Within r2SCAN, the (100) Mn5FeCo6 surface (Cmmm, #65) is found to have a WF of 4.44 eV.
Mg9Zn2As4Te5 (R-3m, #166) was studied in r2SCAN+rVV10, where its net magnetic moment μ equals 0.00 μB per atom.
CaGeSiO5 (C2/c, #15) was studied in r2SCAN, where its shear modulus G equals 68.4 GPa and its Young modulus equals 179 GPa.
Within r2SCAN+rVV10 with independent particles and HSE06's gap, where absorption reaches 1 per μm, Rb2GdScO4 (P2/m, #10) (gap: HSE06, wavelength: 589, thickness: 500) (remark: by direct transitions alone, 0.26 eV above the indirect gap) is found to have a photon energy at α = 1 × 10⁴ cm⁻¹ of 4.95 eV.
SrThCu2Ge2N2 (P4mm, #99) was studied in r2SCAN, where its energy relative to competing phases equals 93 meV per atom and its N(E_F) equals 0.21 per eV per atom.
Ge10Se17F6 (C2) was studied in r2SCAN+rVV10, where its shear modulus G equals 9 GPa and its Young modulus equals 23 GPa.
Within r2SCAN, KHf6N8 (P2/m, #10) is found to have a volumetric mass density of 9.38 g/cm3, an energy relative to competing phases of 53 meV per atom, a cohesive energy (E_coh) of 6.88 eV atom⁻¹ and a N(E_F) of 0.17 per eV per atom.
TlAgCd2S4 (Pmn2_1, #31) was studied in r2SCAN+rVV10, where its atomic volume equals 25.2 Å³/atom.
Within r2SCAN, LiSiBO4 (I-4) is found to have an atomic volume of 9.4 Å³/atom. Experimentally, it has a volume of 9.29 Å³/atom (diffraction).
Within r2SCAN, LiCa3GdPd11O16 (Cm, #8) is found to have a calculated band gap E_g of 0.00 eV.
He_i in Lu2AgCuO4 (P-6m2, #187) was studied in r2SCAN (remark: in a cell of 24 atoms), where its interstitial helium binding energy equals -0.82 eV and its relaxation volume of one He interstitial equals 1.5 Å^3.
ilmenite-type MgSnO3 (R-3) was studied in r2SCAN, where its volumetric mass density equals 5.62 g/cm3, its energy relative to competing phases equals 9 meV per atom and its cohesive energy (E_coh) equals 5.01 eV atom⁻¹.
Within HSE06, silicon disulfide (I4_1/acd, #142) is found to have a calculated direct gap E_g^dir of 3.64 eV.
the (0001) K2BaO2 surface (P-3m1, #164) was studied in HSE06, as a correction to r2SCAN, where its HSE06 ionisation potential (IP) for the lowest-energy facet equals 1.88 eV and its EA (HSE06) equals -1.75 eV.
Within r2SCAN+rVV10, the (102) GaB3As4 surface (I-42m, #121) is found to have a γ_surf of 1.22 J/m^2.
Within r2SCAN, germanium arsenide (P-3m1, #164) is found to have a calculated band gap E_g of 0.00 eV. In experiments on GeAs (monoclinic layered, C2/m), the band gap is 0.8 eV (single crystal, 77 K, scanning tunnelling spectroscopy).
Within r2SCAN, the (100) TaFeCo surface (Imma, #74) is found to have a γ_surf of 2.95 J/m^2.
FeTiTaO6 (C2/m, #12) was studied in r2SCAN+U, where its maximum local magnetic moment equals 3.88 μB, its saturation magnetization equals 0.00 T and its energy by which FM order is favored over the best competing order equals -118.6 meV per magnetic atom.
Within r2SCAN, Sc3CdB4Sb2 (P-3m1, #164) is found to have a ΔH_f of -0.61 eV atom⁻¹.
Sr3Ga2V3O12 (Ia-3d, #230) was studied in r2SCAN, where its maximum local magnetic moment equals 0.74 μB, its saturation magnetization equals 0.14 T and its energy by which FM order is favored over the best competing order equals 1 meV per magnetic atom.
Within r2SCAN, La4Ga2O (I4/mmm) is found to have a ΔH_f of -1.23 eV atom⁻¹.
Within r2SCAN, TaW2Mo (P1, #1) is found to have a shear modulus G of 131 GPa and a Young modulus of 339 GPa.
Within HSE06+D3, ordered NaIn0.5Ga0.5Te2 (I-4, #82) is found to have a net magnetic moment μ of 0.00 μB per atom.
Within r2SCAN, the (102) ordered Ta0.5Nb0.5CuAl surface (Amm2, #38) is found to have a γ_surf of 2.46 J/m^2.
Within r2SCAN, HfMoO5 (Pnma, #62) is found to have a weighted surface energy γ̄ (Wulff shape) of 0.53 J/m^2, a fractional area of the dominant set of symmetry-equivalent faces on the Wulff polyhedron of 56 %, a flatness of the Wulff polyhedron of 1.08, a crystal elongation from the Wulff construction of 1.3, a degree of sphericity of the equilibrium crystal habit of 0.84 and an energy of formation for a particle 5 nanometres in size of -2.658 eV atom⁻¹.
Within r2SCAN, Al2VO4(PO4) (C2, #5) is found to have an atomic volume of 16.1 Å³/atom.
LuYCu2O4 (R-3m) was studied in r2SCAN, where its absolute CBM offset between spin channels equals 0.00 eV, its energy separation to the next conduction band at the CBM equals 1.48 eV, its minimum splitting between the top two valence bands near the VBM equals 0.00 eV, its hole effective mass in the lightest direction equals 2.23 m₀, its largest principal effective mass of holes equals 10.03 m₀ and its abs(E_v↑ − E_v↓) equals 0.00 eV.
Sr2Ca3CdO6 (Fddd, #70) was studied in r2SCAN, where its atomic volume equals 14.7 Å³/atom.
Within r2SCAN, Cu2AsPS4 (Pmn21) is found to have a ΔH_f of -0.17 eV atom⁻¹.
Within r2SCANh, Na3Dy4Cu24PdO32 (Cm, #8) (remark: 4f levels left out) is found to have an electronic band gap (r2SCANh hybrid meta-GGA) of 0.78 eV.
Within HSE06, K3SbSe3 (P2_13, #198) is found to have a calculated band gap E_g of 3.10 eV.
the (10-2) (C3AsN3BrF7)(C3AsN3F8)3 surface (P1, #1) was studied in r2SCAN+rVV10, where its γ_surf equals 0.11 J/m^2.